Computed values

Calculations on ZnBe2N2 [I-4m2] with r2SCAN yield a V/N of 9.2 Å³ per atom.
With r2SCAN+rVV10, we obtain for GeHCl3 [Pnma] a V/N of 23.8 Å³ per atom.
Calculations on CsSrTeCl [P4/mmm] with HSE06 yield a theoretical minimum direct energy gap of 2.73 eV.
Calculations on LiCo(SO4)F [P-1] with r2SCAN+U yield a relative volume increase over the lattice with all lithium extracted of 7.0 %, an average voltage for full Li extraction of 4.84 V, an average Li binding energy of 4.84 eV/atom, a decomposition energy after full lithium extraction (negative if stable) of 15 meV per atom and a voltage averaged over the extraction of all lithium of 4.84 V.
Calculations on PaPtGa [P-62m] with r2SCAN yield a V/N of 19.8 Å³ per atom.
Calculations on SiO2 [C222_1] with r2SCAN0 yield a theoretical minimum direct energy gap of 8.61 eV and a mass density of 2.23 g cm⁻³. When it is measured, the density is 2.26 g/cm³ (α-tridymite, natural mineral). When SiO2 (P42/mnm) is measured, the optical gap is 8.75 eV (single crystal, 290 K, optical absorption threshold).
Calculations on Mn3Si [Fm-3m] with PBE yield an E_f of -0.30 eV/atom. When it is measured, the formation enthalpy is -136.8 kJ/mol.
With r2SCAN, we obtain for TiMnBN [Cmcm] a theoretical bandgap of 0.00 eV.
With r2SCAN, we obtain for LiScTl [P-6m2] a maximum local magnetic moment of 0.21 μ_B, a magnetisation μ0M of 0.06 T, a magnitude of the spin polarisation P at the Fermi energy of 47 % and an E(lowest non-FM order) − E(FM) of 7 meV per magnetic atom.
With a test of r2SCAN's magnetic order (no splitting calculated), we obtain for RbFeBr3 [I4/mcm] a HSE06 mean altermagnetic band splitting of 0.000 eV.
With HSE06, we obtain for PdO(OH) [P21] a maximum local magnetic moment of 0.56 μ_B and a magnetisation μ0M of 0.00 T.
With r2SCAN+rVV10, we obtain for Cs3Pd2O4 [Cmcm] (remark: the magnetic order is undecided) a maximum local magnetic moment of 0.22 μ_B, a magnetisation μ0M of 0.06 T, a magnitude of the spin polarisation P at the Fermi energy of 99 % and an E(lowest non-FM order) − E(FM) of 2 meV per magnetic atom.
With r2SCAN, we obtain for NaAuCl2 [I4/mcm] an E_f of -1.08 eV/atom.
With PBE, we obtain for CaTa2O6 [P-31m] a V/N of 13.7 Å³ per atom. Experimentally, CaTa2O6 (Pnma) has a volume of 12.41 Å³/atom (diffraction).
Calculations on MnVO4 [Cmmm] with r2SCAN+U yield a V/N of 9.6 Å³ per atom.
Calculations on ErCo4B4 [P4_2/nmc] with PBE (remark: 4f levels left out) yield a theoretical bandgap of 0.00 eV.
With r2SCAN+D4, we obtain for Si3H3OBr7·H2O [P1] a mass density of 2.83 g cm⁻³.
Calculations on Na2BiRuO6 [R-3] with r2SCAN yield an E_f of -1.32 eV/atom.
With PBE, we obtain for 9R-SiC a mass density of 3.17 g cm⁻³, a decomposition energy (negative if stable) of 1 meV per atom and a crystal binding energy relative to isolated atoms of 6.41 eV/atom. Experiment gives SiC (phase not stated) a density of 3200 kg/m³, or 3.2 g/cm³ (filament). Experiment gives SiC (β, F-43m) a cohesive energy of 300 kcal/mol.
With PBE, we obtain for MnNb3O6 [Immm] a mass density of 5.98 g cm⁻³, a decomposition energy (negative if stable) of 94 meV per atom, a crystal binding energy relative to isolated atoms of 6.55 eV/atom and a DOS at the Fermi level of 0.39 per eV per atom.
With r2SCAN, we obtain for Re3B [Pnma] a mass density of 19.07 g cm⁻³, a decomposition energy (negative if stable) of 19 meV per atom, a crystal binding energy relative to isolated atoms of 7.41 eV/atom and a DOS at the Fermi level of 0.56 per eV per atom. As measured, Re3B (orthorhombic, Cmcm) has a density of 19.36 g/cm³ (theoretical density from lattice).
With rev-vdW-DF2, we obtain for ThOCl2 [P63/mmc] a net magnetization of 0.00 μ_B/atom.
Calculations on AgClF [Pmmn] with r2SCAN+rVV10 yield a theoretical bandgap of 0.39 eV.
With r2SCAN+rVV10, we obtain for SmAsS [Pnma] (remark: 4f moments left out) a net magnetization of 0.00 μ_B/atom.
Calculations on MgFeNi6H2 [Fm-3m] with r2SCAN yield a net magnetization of 0.56 μ_B/atom.
Calculations on YbCu2Si2 [I4/mmm] with r2SCAN yield a bulk elastic modulus of 111 GPa. In the lab, it shows a bulk modulus of 168 GPa.
Calculations on Li2SnS3 [C2/m] with PBE yield a net magnetization of 0.00 μ_B/atom.
With r2SCAN, we obtain for AgBS3 [Cc] a net magnetization of 0.00 μ_B/atom.
Calculations on CaRu2P2 [I4/mmm] with r2SCAN yield a shear modulus of 81.8 GPa and a Young's modulus of 194 GPa.
Calculations on TlBiSe2 [R-3m] with optB86b-vdW yield a V/N of 29.7 Å³ per atom.
With r2SCAN, we obtain for Na2PdAs2 [Cmcm] a mass density of 4.40 g cm⁻³ and a crystal binding energy relative to isolated atoms of 2.93 eV/atom.
With r2SCAN, we obtain for MnFe4S7 [C2] an E_f of -0.58 eV/atom.